Computed values

We ran DFT (PBEsol) on ordered Ti2Mo0.5W0.5Al3 (C2/m, no. 12) and found that its frequency of the lowest Γ-point optical mode (negative values denote imaginary frequencies) is 120.9 cm^-1.
When ScNbIn (I4mm, no. 107) is calculated with DFT (PBEsol), the frequency of the lowest Γ-point optical mode (negative values denote imaginary frequencies) is 159.7 cm^-1.
We ran DFT (r2SCAN) on chalcopyrite MgSiN2 (I-42d) (at 20 GPa) and found that its frequency of the lowest Γ-point optical mode (negative values denote imaginary frequencies) is 319.1 cm^-1, its isotropic average of the lattice thermal conductivity tensor at room temperature is 75.56 W m⁻¹ K⁻¹, its lattice thermal conductivity κ⊥ (normal to c) at room temperature is 80.23 W m⁻¹ K⁻¹, its lattice thermal conductivity κL along c at room temperature is 66.21 W m⁻¹ K⁻¹ and its directionally averaged lattice thermal conductivity at room temperature without isotope scattering is 80.56 W m⁻¹ K⁻¹. When MgSiN2 (Pna21) at ambient pressure is measured, the thermal conductivity is 23 W/(m K) (polycrystal, 300 K) and the thermal conductivity is 23 W/(m K) (ceramic, 300 K).
We ran hybrid DFT (HSE06) on Sc2S (P4/nmm) (+1.5% biaxial strain in the (100) plane, other dimensions held) and found that its frequency of the lowest Γ-point optical mode (negative values denote imaginary frequencies) is 114.5 cm^-1.
We ran hybrid DFT (HSE06) on CsCl-type LiPd (+1% isotropic strain within the (111) plane) and found that its frequency of the lowest Γ-point optical mode (negative values denote imaginary frequencies) is 347.8 cm^-1.
We ran PET-OMAD-S+D3(BJ) (machine-learned potential) on Rb2TeBr4I2 (C2/m, no. 12) and found that its frequency of the lowest Γ-point optical mode (negative values denote imaginary frequencies) is 21.50 cm^-1.
When SrSn3Se4 (Cmmm, no. 65) is calculated with DFT (PBEsol), the frequency of the lowest Γ-point optical mode (negative values denote imaginary frequencies) is -33.84 cm^-1.
When 4H-ZnS (P63mc) (+1.2% biaxial strain in the (0001) plane) is calculated with DFT (PBEsol), the frequency of the lowest Γ-point optical mode (negative values denote imaginary frequencies) is 53.79 cm^-1, the isotropic average of the lattice thermal conductivity tensor at room temperature is 30.53 W m⁻¹ K⁻¹, the lattice thermal conductivity κ⊥ (normal to c) at room temperature is 31.26 W m⁻¹ K⁻¹, the lattice thermal conductivity κL along c at room temperature is 29.07 W m⁻¹ K⁻¹ and the directionally averaged lattice thermal conductivity at room temperature without isotope scattering is 33.76 W m⁻¹ K⁻¹. In experiments on unstrained ZnS (cubic, F-43m), the thermal conductivity is 0.27 W/(cm K), or 27 W/(m K) (300 K). In experiments on unstrained ZnS (wurtzite, P63mc), the thermal conductivity is 27 W/(m K) (in the basal plane). In experiments on unstrained ZnS (zincblende, F-43m), the thermal conductivity is 26.4 W/(m K) (273 K).
When HfTaGaC (P-3m1, no. 164) is calculated with MACE-MPA-0 (machine-learned potential), the frequency of the lowest Γ-point optical mode (negative values denote imaginary frequencies) is 54.20 cm^-1.
When Rb3Al2GaBi3H3 (R3, no. 146) ([1-100] axis strained by +3%, remaining dimensions unchanged) is calculated with hybrid DFT (HSE06), the frequency of the lowest Γ-point optical mode (negative values denote imaginary frequencies) is 44.99 cm^-1.
When Na2Fe2OSe2 (I4/mmm, no. 139) is calculated with DFT (PBEsol), the frequency of the lowest Γ-point optical mode (negative values denote imaginary frequencies) is -55.39 cm^-1.
When LaYTa2O8 (C2) is calculated with MACE-MPA-0 (machine-learned potential), the frequency of the lowest Γ-point optical mode (negative values denote imaginary frequencies) is 96.64 cm^-1.
When K2TeS2 (Cmc21, no. 36) is calculated with DFT (r2SCAN), the frequency of the lowest Γ-point optical mode (negative values denote imaginary frequencies) is 61.99 cm^-1.
When L12 MnPt3 (+1.6% isotropic strain within the (110) plane) is calculated with DFT (r2SCAN), the frequency of the lowest Γ-point optical mode (negative values denote imaginary frequencies) is 110.7 cm^-1.
We ran DFT (PBEsol) on Ti3Mo3PdAl (R3, no. 146) and found that its frequency of the lowest Γ-point optical mode (negative values denote imaginary frequencies) is 108.0 cm^-1.
When WPt2Cu (P4/mmm) (+1.5% biaxial strain in the (100) plane, other dimensions held) is calculated with EAM (force field), the frequency of the lowest Γ-point optical mode (negative values denote imaginary frequencies) is 64.46 cm^-1.
When NiAgAl4 (P4/mmm, no. 123) is calculated with hybrid DFT (HSE06), the frequency of the lowest Γ-point optical mode (negative values denote imaginary frequencies) is 131.4 cm^-1.
We ran SevenNet-l3i5 (machine-learned potential) on Ti2CoAl3 (R-3m, no. 166) and found that its frequency of the lowest Γ-point optical mode (negative values denote imaginary frequencies) is 59.82 cm^-1.
When ordered GaP0.25As0.25Sb0.5 (Pmm2, no. 25) is calculated with SevenNet-l3i5 (machine-learned potential), the frequency of the lowest Γ-point optical mode (negative values denote imaginary frequencies) is 51.43 cm^-1.
We ran DFT (PBEsol) on ordered Ba0.5Sr0.25Ca0.25 (F-43m, no. 216) and found that its frequency of the lowest Γ-point optical mode (negative values denote imaginary frequencies) is 66.38 cm^-1.
We ran PET-MAD-S 1.6 (machine-learned potential) on Zr2SnN (R-3m, no. 166) and found that its frequency of the lowest Γ-point optical mode (negative values denote imaginary frequencies) is 77.76 cm^-1.
We ran DFT (r2SCAN) on ordered GaP0.2As0.4Sb0.4 (Imm2, no. 44) and found that its frequency of the lowest Γ-point optical mode (negative values denote imaginary frequencies) is 55.63 cm^-1.
When PbRuTeO6 (P312, no. 149) (P = 5 GPa) is calculated with DFT (PBEsol), the frequency of the lowest Γ-point optical mode (negative values denote imaginary frequencies) is 92.61 cm^-1.
When pyrite-type ZnO2 (-3% isotropic strain within the (001) plane) is calculated with DFT (PBEsol), the frequency of the lowest Γ-point optical mode (negative values denote imaginary frequencies) is 112.3 cm^-1, the ε∞ (isotropic average) is 4.225 and the n∞ (orientational average) is 2.055.
When Mg2EuAs2 (P-3m1, no. 164) is calculated with hybrid DFT (HSE06), the frequency of the lowest Γ-point optical mode (negative values denote imaginary frequencies) is 94.71 cm^-1.
When 2H-WSe2 (P63/mmc, no. 194) (under uniaxial strain of +1.5% in the [11-20] direction) is calculated with r2SCAN+D3(BJ), the frequency of the lowest Γ-point optical mode (negative values denote imaginary frequencies) is 22.07 cm^-1, the isotropic average of the lattice thermal conductivity tensor at room temperature is 38.16 W m⁻¹ K⁻¹, the lattice thermal conductivity κ⊥ (normal to c) at room temperature is 55.98 W m⁻¹ K⁻¹, the lattice thermal conductivity κL along c at room temperature is 2.530 W m⁻¹ K⁻¹ and the directionally averaged lattice thermal conductivity at room temperature without isotope scattering is 41.07 W m⁻¹ K⁻¹. Measurements on unstrained WSe2 (P63/mmc) find a thermal conductivity of 2.2 W/(m K) (along c, 295 K, time-domain thermoreflectance), a thermal conductivity of 40 W/(m K) (in the basal plane, 295 K, time-domain thermoreflectance) and a thermal conductivity of 2.45 W/(m K) (along c, 295 K, time-domain thermoreflectance).
We ran DFT (r2SCAN) on ordered Sc0.25In0.25Al0.5N (R-3m, no. 166) and found that its frequency of the lowest Γ-point optical mode (negative values denote imaginary frequencies) is 120.2 cm^-1 and its lattice thermal conductivity κ⊥ (normal to c) at room temperature is 13.00 W m⁻¹ K⁻¹.
We ran DFT (PBEsol) on LuO3 (Cmcm, no. 63) (under biaxial strain of +2% in the (001) plane, other dimensions fixed) and found that its frequency of the lowest Γ-point optical mode (negative values denote imaginary frequencies) is -215.4 cm^-1.
When B5P3AsSb (R3m, no. 160) is calculated with DFT (PBEsol), the frequency of the lowest Γ-point optical mode (negative values denote imaginary frequencies) is 89.91 cm^-1.
We ran DFT (r2SCAN) on Ba3Ga3Ge2SbO14 (P321, no. 150) and found that its frequency of the lowest Γ-point optical mode (negative values denote imaginary frequencies) is 76.78 cm^-1, its ε∞ (isotropic average) is 3.337, its n∞ (orientational average) is 1.827 and its birefringence Δn (ne − no) is 0.012.
When Pb5Si3 (P-43m, no. 215) is calculated with DFT (r2SCAN), the frequency of the lowest Γ-point optical mode (negative values denote imaginary frequencies) is 21.39 cm^-1.
We ran DFT (PBEsol) on Sc2ZnO4 (R3m, no. 160) (P = 8 GPa) and found that its frequency of the lowest Γ-point optical mode (negative values denote imaginary frequencies) is 89.19 cm^-1 and its lattice thermal conductivity κ⊥ (normal to c) at room temperature is 7.222 W m⁻¹ K⁻¹.